MgPt3O6 (space group Cmmm); DFT-r2SCAN; elastic shear modulus 78 GPa; modulus of elasticity in tension 209 GPa
AsTeS₂ (space group P1); vdW-DF3-opt2; volumetric mass density 4.16 g cm⁻³; ΔE vs. competing phases 72 meV atom⁻¹
Zn₂Mg₄Ca (space group I4/mmm); DFT-r2SCAN; volumetric mass density 2.98 g cm⁻³; ΔE vs. competing phases 125 meV atom⁻¹; atomization energy per atom 1.71 eV/atom; density of states at the Fermi level 0.28 per eV per atom
Zn₂MgO₃ (space group Imm2), against: water; G₀W₀@r2SCAN; calculated QP gap at the G0W0 level 3.83 eV; vs measured: Zn2MgO3 (alloy, P63mc): band gap 3.99 eV (film, optical transmission)
TiO2(B) (space group C2/m); r2SCAN+rVV10; volumetric mass density 3.74 g cm⁻³; ΔE vs. competing phases 13 meV atom⁻¹; atomization energy per atom 6.90 eV/atom; vs measured: density 3.73 g/cm³ (TiO2(B), monoclinic); TiO2 (tetragonal): cohesive energy 1905 kJ/mol, or 6.581 eV per atom (atomization energy at 0 K)
Sc2Rh5CuB2 (space group P4/mbm); DFT-r2SCAN; cell volume per atom 12.9 Å³/atom
Ga₄Na₃KTe₆ (space group C2/m); r2SCAN+rVV10; magnetization M 0.00 Bohr magnetons per atom
VZr₁₅Si₁₆ (space group Cm); DFT-r2SCAN (remark: the magnetic order is undecided); site magnetic moment (max.) 0.66 μB; μ_0M 0.01 T; abs(P(E_F)) 15 %
InBi₃Te₆ (space group R3m); r2SCAN+rVV10; ΔE_f -0.29 eV/atom
CuNd₃Ge₂ (space group Pnma); DFT-r2SCAN (remark: 4f levels left out); calculated energy band gap 0.00 eV
Mo6GaGe (space group Pm-3); DFT-r2SCAN; ΔE_f -0.18 eV/atom
TiIrSn (space group F-43m); r2SCAN+rVV10; volumetric mass density 10.23 g cm⁻³; ΔE vs. competing phases 69 meV atom⁻¹; atomization energy per atom 5.98 eV/atom; density of states at the Fermi level 0.88 per eV per atom
MoSc₂O₆ (space group P4₂/mnm); DFT-HSE06; calculated minimum vertical gap between the valence and conduction bands 3.16 eV; calculated E_g^SOC 3.14 eV; volumetric mass density 4.49 g cm⁻³; ΔE vs. competing phases 98 meV atom⁻¹
Sr16ScCr7Sb8O48 (space group I4/m); r2SCAN+U; volumetric mass density 5.98 g cm⁻³; ΔE vs. competing phases 2 meV atom⁻¹
PtAu2Sn4 (space group R-3m); r2SCAN+rVV10; cell volume per atom 22.7 Å³/atom
Ag8Mg15HgGa8Te32 (space group I-4); HSEsol; calculated energy band gap 2.01 eV
La4Ru (space group C2/m); DFT-r2SCAN; volumetric mass density 6.31 g cm⁻³; ΔE vs. competing phases 58 meV atom⁻¹; atomization energy per atom 4.59 eV/atom; density of states at the Fermi level 1.09 per eV per atom
AgPd₄Mg (space group Cmmm); DFT-r2SCAN; volumetric mass density 10.00 g cm⁻³; ΔE vs. competing phases 31 meV atom⁻¹; atomization energy per atom 3.81 eV/atom; density of states at the Fermi level 0.45 per eV per atom
Sn₃Si (space group P-4m2); r2SCAN+rVV10; volumetric mass density 5.20 g cm⁻³; ΔE vs. competing phases 107 meV atom⁻¹; atomization energy per atom 3.70 eV/atom; density of states at the Fermi level 0.00 per eV per atom
GaAgTe₂ (space group I-42d); DFT-r2SCAN; cell volume per atom 30.7 Å³/atom; vs measured: volume 29.51 Å³/atom (diffraction)
TeSe4 (space group Cc); r2SCAN+D4; volumetric mass density 4.48 g cm⁻³; ΔE vs. competing phases 110 meV atom⁻¹
Ni5Al6 (space group Immm); DFT-r2SCAN; current spin polarization (I_maj − I_min)/(I_maj + I_min) 0.00 %; minimum plasma energy ħω_p over all directions 4.36 eV; intraband plasma frequency maximised over crystal directions 5.55 eV; ρ_0λ 11.4 10⁻¹⁶ Ω m²; ρλ along the best axis 9.6 10⁻¹⁶ Ω m²; resistivity × electron MFP, worst axis 14.2 10⁻¹⁶ Ω m²
GeSi₁₅ (space group P1); DFT-HSE06; calculated energy band gap 1.12 eV
(001)-oriented AlMg₁₄CuO₁₆ surface (space group Pmmm); DFT-r2SCAN (remark: may be polar); surface energy per unit area 1.11 J/m2
Rh7In (space group Fm-3m); DFT-r2SCAN; volumetric mass density 12.07 g cm⁻³; ΔE vs. competing phases 31 meV atom⁻¹; atomization energy per atom 5.14 eV/atom; density of states at the Fermi level 0.92 per eV per atom
TmRh3B (space group Pm-3m), (111) surface; DFT-r2SCAN; surface energy per unit area 2.30 J/m2
MoTa₃Bi₁₂O₂₈ (space group P1); DFT-r2SCAN; bulk modulus 95 GPa
Lu₂Se (space group P6₃/mmc); DFT-r2SCAN; elastic shear modulus 46 GPa; modulus of elasticity in tension 111 GPa
IrAgTe₄ (space group P2/m); DFT-r2SCAN; calculated energy band gap 0.00 eV
SrMg2As2 (space group P-3m1); an optimally tuned hybrid (PBE-based, with a spin-orbit correction); calculated band gap indirectness (E_dir − E_g) from the optimally tuned hybrid 0.38 eV
MoIr₃Cs₁₂F₂₈ (space group Immm); DFT-r2SCAN; cell volume per atom 20.6 Å³/atom
Sn₃Sc₂O₉ (space group P6₃/mcm); DFT-r2SCAN; static k value 11.9